Calculated properties

We ran r2SCAN on Y4Al5Zn (Amm2) (uniaxially strained by -0.5% along [100]) and found that its unit cell dimension a is 4.451 Å, its unit-cell parameter b is 3.683 Å, its unit-cell parameter c is 27.18 Å, its ρ is 4.144 g cm⁻³, its nearest-neighbor distance averaged over all atoms is 2.796 Å and its smallest first-neighbour distance of aluminum is 2.535 Å.
When PdS2O5 (C2/c) ((010) plane strained biaxially by +1.2%) is calculated with rev-vdW-DF2, the unit cell dimension a is 11.73 Å, the unit-cell parameter b is 6.187 Å, the unit-cell parameter c is 6.459 Å, the ρ is 3.551 g cm⁻³, the nearest-neighbor distance averaged over all atoms is 1.604 Å and the smallest first-neighbour distance of sulfur is 1.517 Å.
When PbSnZn2Te4 (R3m) is calculated with PBEsol, the unit cell dimension a is 4.215 Å, the unit-cell parameter c is 42.22 Å, the ρ is 7.417 g cm⁻³ and the nearest-neighbor distance averaged over all atoms is 2.961 Å.
When Cu2HgGeSe2Te2 (Fmm2) is calculated with r2SCAN, the unit cell dimension a is 8.485 Å, the unit-cell parameter b is 8.519 Å, the unit-cell parameter c is 11.49 Å, the ρ is 6.507 g cm⁻³ and the nearest-neighbor distance averaged over all atoms is 2.505 Å.
We ran r2SCAN on Ag2In2GaSn3 (C222) ((100) plane strained biaxially by +1%) (remark: doubtful: the k-mesh, or the interpolation on it, may be too coarse) and found that its unit cell dimension a is 6.102 Å, its unit-cell parameter b is 9.024 Å, its unit-cell parameter c is 6.825 Å, its nearest-neighbor distance averaged over all atoms is 3.052 Å, its smallest first-neighbour distance of gallium is 3.051 Å and its longest Ga–X distance (X = first-shell neighbor) is 3.412 Å.
When GaSeO (P1) is calculated with PBEsol (remark: doubtful: the k-mesh, or the interpolation on it, may be too coarse), the unit cell dimension a is 3.132 Å, the unit-cell parameter b is 5.279 Å and the unit-cell parameter c is 6.040 Å.
When K2LiGaF6 (Fm-3m) (at 10 gigapascals) is calculated with HSE06, the unit cell dimension a is 7.650 Å, the ρ is 3.988 g cm⁻³, the nearest-neighbor distance averaged over all atoms is 2.049 Å, the smallest first-neighbour distance of lithium is 1.949 Å, the longest Li–X distance (X = first-shell neighbor) is 1.949 Å and the volume change is -12.74 %. As measured, K2LiGaF6 (Fm-3m) at ambient pressure has a = 7.97 Å (powder X-ray diffraction).
We ran HSE06 on HfSiO4 (Cmmm) ((010) plane strained biaxially by -2.4%) and found that its unit cell dimension a is 6.145 Å, its unit-cell parameter b is 6.518 Å, its unit-cell parameter c is 2.875 Å, its ρ is 7.805 g cm⁻³, its nearest-neighbor distance averaged over all atoms is 1.800 Å and its smallest first-neighbour distance of hafnium is 1.984 Å. As measured, unstrained HfSiO4 (tetragonal, I41/amd) has a density of 7 g/cm³ (298 K).